Computed values

## IrAl2 (P-62m)
MACE-MPA-0 (machine-learned potential) results
remark: without LO-TO splitting
highest Γ-point phonon frequency: 399 cm-1

## ordered In₀.₅Al₀.₅P (P4̄m2), at 1.5 GPa
GFN1-xTB (tight binding) results
remark: without LO-TO splitting
highest Γ-point phonon frequency: 388 cm-1

## LiScRhAs (F-43m)
DFT-PBEsol results
remark: without LO-TO splitting
highest Γ-point phonon frequency: 387 cm-1

## Na3TeF (Pm-3m), +3.6% uniaxial strain along [111]
DFT (LDA) results
remark: without LO-TO splitting
highest Γ-point phonon frequency: 251 cm-1

## delafossite AgInO₂, -2% uniaxial strain along [11-20]
PET-OMat-S+D3(BJ) (machine-learned potential) results
remark: without LO-TO splitting
highest Γ-point phonon frequency: 586 cm-1
measured: unstrained AgInO2 (3-layer polytype, R-3m): highest zone-centre phonon = 614 cm⁻¹ (powder, Raman)

## Ag4 F5 Li1 (I4/m)
SevenNet-l3i5 (machine-learned potential) results
remark: without LO-TO splitting
highest Γ-point phonon frequency: 332 cm-1

## Cu6 Ta1 Ti2 (P6/mmm)
DFT-PBEsol results
remark: without LO-TO splitting
highest Γ-point phonon frequency: 273 cm-1

## O8 P2 Sr1 Zr1 (P3̄)
DFT-r2SCAN results
remark: without LO-TO splitting
highest Γ-point phonon frequency: 1198 cm-1